First-principles data

| Crystal | Space group | System | Method | Result | measured |
|---|---|---|---|---|---|
| wurtzite ZnS | P63mc | (10-10) facet, 9.8 Å thick film | HSE06@PBE | calculated band gap 3.5 eV | bulk ZnS (2H, P63mc): band gap 3.91 eV (2 K, gap at Gamma) |
| Ga3AlAs4 | Cm | (010) facet, 4.1 Å thick film | GGA-PBEsol | calculated band gap 1.8 eV | Ga0.75Al0.25As (alloy, F-43m): band gap 1.81 eV (film, 300 K, direct, reflectivity) |
| LaYO3 | P3m1 | Y-site Pb, 1 in every 6 substituted | GGA-PBEsol | lattice constant a 3.798 Å; lattice constant c 5.913 Å; mean distance from the doped site to its 4 nearest neighbours 2.281 Å; change in volume per atom 0.998 % | - |
| TaNi2 | I4/mmm | - | GGA-PBE | lattice constant a 3.176 Å; lattice constant c 7.891 Å; density 12.45 g/cm³; mean distance to the nearest neighbour 2.600 Å; shortest distance between two atoms 2.600 Å | a = 3.16, c = 7.95 Å (diffraction) |